PBE gives C14 Laves phase NbFe2 (-1.5% equibiaxial strain in (0001)) (remark: doubtful) a density of states within about 0.4 eV of the Fermi energy of 1.242 states/eV per atom, a spin polarization P close to the Fermi level of 4.35 % and a maximum site-projected spin moment of 1.016 μ_B.
LDA gives Ti2IrNiSi2 (space group Pmn21, No. 31) (-1.5% equibiaxial strain in (100)) a density of states within about 0.4 eV of the Fermi energy of 0.654 states/eV per atom.
WC gives MnFe2Pd4Ni5 (space group Pmm2, No. 25) a density of states within about 0.4 eV of the Fermi energy of 0.809 states/eV per atom, a spin polarization P close to the Fermi level of -42.17 % and a maximum site-projected spin moment of 3.329 μ_B.
vdW-DF-C09 gives TiTaCo8Cu2 (space group R3m, No. 160) (-3% uniaxial strain parallel to [0001]) a density of states within about 0.4 eV of the Fermi energy of 1.264 states/eV per atom, a spin polarization P close to the Fermi level of -44.21 % and a maximum site-projected spin moment of 0.979 μ_B.
PBEsol predicts that BaPbNb2O6 (space group P4/mmm, No. 123) (P4/mmm chemical order, 33% hetero-pairs) has a density of states within about 0.4 eV of the Fermi energy of 0.285 states/eV per atom and a relative energy E_rel (reference: Fm-3m ordering) of 3.602 meV atom⁻¹.
PBE+D3(BJ) gives W2Mo2SeTe7 (space group Pm) a density of states within about 0.4 eV of the Fermi energy of 0.321 states/eV per atom.
SCAN gives yttrium chromate(V) (YCrO4) (space group I41/a, No. 88) (-1% equibiaxial strain in (001)) a density of states within about 0.4 eV of the Fermi energy of 0.234 states/eV per atom, a spin polarization P close to the Fermi level of 99.99 % and a maximum site-projected spin moment of 0.997 μ_B.
AM05 gives fcc nickel (spin polarization neglected) (remark: doubtful: the average over energy may be far from the value at the Fermi level itself, and can even change the other way) a density of states within about 0.4 eV of the Fermi energy of 2.105 states/eV per atom.
PBEsol predicts that Sc5Y2N7 (space group C2/m, No. 12) (lattice fixed to that of Sc5In2N7) has a density of states within about 0.4 eV of the Fermi energy of 0.044 states/eV per atom.
PBEsol gives KLaCrO4 (space group Cmmm, No. 65) (spin polarization neglected) a density of states within about 0.4 eV of the Fermi energy of 0.600 states/eV per atom.
LDA gives Mg3CuO4 (space group Cm) a density of states within about 0.4 eV of the Fermi energy of 0.235 states/eV per atom.
r2SCAN+rVV10 predicts that Nb (space group I4/mmm) has a density of states within about 0.4 eV of the Fermi energy of 1.046 states/eV per atom.
LAK predicts that Pt5Pd3Si8 (space group Pm) (at 3 GPa) has a density of states within about 0.4 eV of the Fermi energy of 0.229 states/eV per atom.
r2SCAN gives BiGaSe2Te (space group P3m1, No. 156) a density of states within about 0.4 eV of the Fermi energy of 0.192 states/eV per atom.
TPSS predicts that HfZrSiGe (space group Pm) has a density of states within about 0.4 eV of the Fermi energy of 0.344 states/eV per atom.
optB86b-vdW gives ordered GeS0.6Se1.4 (space group Cm, No. 8) a density of states within about 0.4 eV of the Fermi energy of 0.244 states/eV per atom.
revTPSS gives CsRbAg2F6 (space group I422, No. 97) a density of states within about 0.4 eV of the Fermi energy of 0.255 states/eV per atom.
SCAN predicts that Si11C (space group Pm, No. 6) (biaxially strained by +1% in the (001) plane, cell otherwise fixed) has a density of states within about 0.4 eV of the Fermi energy of 0.040 states/eV per atom.
WC predicts that L10 PtCo (space group P4/mmm, No. 123) (remark: not the ground state) has a density of states within about 0.4 eV of the Fermi energy of 1.565 states/eV per atom and a maximum site-projected spin moment of 1.560 μ_B. When PtCo (P4/mmm) is measured, the ordered moment is 1.7 μB (for Co, on a powder).
revPBE gives RuCo2PtSi8 (space group P4/mmm, No. 123) a density of states within about 0.4 eV of the Fermi energy of 0.305 states/eV per atom.
r2SCAN predicts that SmBCO (samarium barium copper oxide) (+2.4% equibiaxial strain in (001)) (remark: doubtful: the run may have ended in a false, metastable or unconverged electronic or spin state) has a density of states within about 0.4 eV of the Fermi energy of 0.356 states/eV per atom and a spin polarization P close to the Fermi level of -34.11 %.
LDA predicts that ordered Hf0.375Ti0.625Si (space group Pmm2, No. 25) has a density of states within about 0.4 eV of the Fermi energy of 0.515 states/eV per atom.
r2SCAN+D3(BJ) predicts that Sn2SSe3 (space group P-3m1) has a density of states within about 0.4 eV of the Fermi energy of 0.294 states/eV per atom.
revTPSS predicts that Sb3B5N8 (space group P3m1, No. 156) (lattice fixed to that of Al3B5N8) has a density of states within about 0.4 eV of the Fermi energy of 0.136 states/eV per atom.
LDA predicts that ordered Ta0.5Nb0.5C (space group R-3m, No. 166) has a density of states within about 0.4 eV of the Fermi energy of 0.331 states/eV per atom and a relative energy E_rel (reference: P4/mmm ordering) of -0.987 meV atom⁻¹.
PBEsol predicts that GeSi7C7Sn (space group P3m1, No. 156) (under uniaxial strain of +1% in the [0001] direction, other dimensions fixed) has a density of states within about 0.4 eV of the Fermi energy of 0.145 states/eV per atom, an energy relative to the unstrained structure of 1.561 meV atom⁻¹ and a uniaxial stress (tension positive) of 4.200 GPa.
PBE predicts that Pt10PbSnSi2 (space group Pmmm, No. 47) (under +1.8% shear between [100] and [010]) has a density of states within about 0.4 eV of the Fermi energy of 0.218 states/eV per atom.
PBE+D3(BJ) gives Mo3ReS8 (space group P-6m2, No. 187) a density of states within about 0.4 eV of the Fermi energy of 0.256 states/eV per atom and a spin polarization P close to the Fermi level of 8.24 %.
r2SCAN+SOC predicts that Ti8Mo4CN3 (space group P-3m1, No. 164) has a density of states within about 0.4 eV of the Fermi energy of 0.833 states/eV per atom.
PBEsol gives SnZrNb2O8 (space group Pmm2, No. 25) (remark: doubtful) a density of states within about 0.4 eV of the Fermi energy of 0.495 states/eV per atom.
LDA predicts that antimony (Sb) (space group P4/mmm, No. 123) has a density of states within about 0.4 eV of the Fermi energy of 0.519 states/eV per atom.
PBE gives AgNiO2 (space group Cmcm) a density of states within about 0.4 eV of the Fermi energy of 0.491 states/eV per atom and a maximum site-projected spin moment of 0.679 μ_B. In experiments on AgNiO2 (2H hexagonal, charge-ordered sqrt3 x sqrt3 cell, P6322), the ordered moment is 1.522 μB (for Ni, 4 K, neutron powder diffraction).